Simulation summary

crystal & space group & system & theory & mean atomic volume [Å^3/atom] & expt. \\
\hline
2H-WS$_2$ & P6$_3$/mmc & - & r2SCAN+rVV10+SOC & 18.1 & volume 17.68 Å³/atom (diffraction) \\
In6GaBN8 & P-42m & - & GFN1-xTB (tight binding) & 15.0 & - \\
Ti$_2$WMoC$_4$ & C2/m & (001) in-plane biaxial strain of +2% & PET-MAD-S 1.6 (machine-learned potential) & 10.5 & - \\
WN & P6$_3$/mmc & - & DFT (LDA) & 9.8 & WN (P-6m2): volume 10.23 Å³/atom (diffraction) \\
PbSc$_2$ZrO$_6$ & R32 & - & SevenNet-l3i5+D3(BJ) (machine-learned potential) & 12.8 & - \\
Ba$_3$Ti$_2$O$_7$ & Fmm2 & (001) in-plane biaxial strain of -1% & PET-MAD-S 1.6 (machine-learned potential) & 14.2 & - \\
Li$_2$TaNbO$_6$ & Pmm2 & - & DFT-PBEsol & 12.3 & - \\
AlB3N4 & Pmm2 & - & rev-vdW-DF2 & 9.6 & - \\
Sn3HfF10 & Pmmm & at 3 GPa & DFT-PBE & 13.5 & - \\
rock salt HfB & - & - & DFT-r2SCAN & 14.0 & - \\
CrHfF$_6$ & Fm$\bar{3}$m & - & DFT-PBE & 17.4 & - \\
Ba$_3$HfTi$_2$O$_9$ & P4mm & [001] axis strained uniaxially by -3% & r2SCAN+rVV10 & 13.1 & - \\
NbN & I4$_1$md & - & PET-OMat-S (machine-learned potential) & 11.1 & NbN (Fm-3m): volume 10.52 Å³/atom (diffraction) \\
Ga$_2$Al$_2$GeO$_8$ & C2/m & [001] axis strained uniaxially by -1% & MACE-MPA-0+D3(BJ) (machine-learned potential) & 10.4 & - \\
ZnCdSi & Fmmm & - & DFT-PBEsol & 17.6 & - \\
InSb & - & [111] axis strained uniaxially by -0.5% & PBE+D3 & 35.9 & unstrained InSb (F-43m): volume 34.12 Å³/atom (diffraction) \\
TlGaAlSb3 & Imm2 & - & PW91 & 33.3 & - \\
Mg$_3$Zn$_4$O$_7$ & R3m & R3m-ordered, unlike-pair fraction 43% & rigid-ion Morse (force field) & 11.8 & - \\
Ga$_8$NAs$_4$Sb$_3$ & P3m1 & - & DFT (LDA) & 22.8 & - \\
In$_2$GaAl$_3$P$_6$ & Cm & [010] axis strained uniaxially by -2% & DFT-PBEsol & 21.7 & - \\
MgO & - & - & CHGNet 0.3.0 (machine-learned potential) & 9.6 & volume 9.34 Å³/atom (diffraction) \\
Ag6ZnSi & Pmm2 & - & PET-OMat-S (machine-learned potential) & 17.1 & - \\
IrPtGe$_2$ & Pmc2$_1$ & (010) in-plane biaxial strain of -1.2% & DFT-PBE & 16.2 & - \\
BaCO3 & R-3c & - & DFT-PBEsol & 16.7 & BaCO3 (Pnma): volume 15.19 Å³/atom (diffraction) \\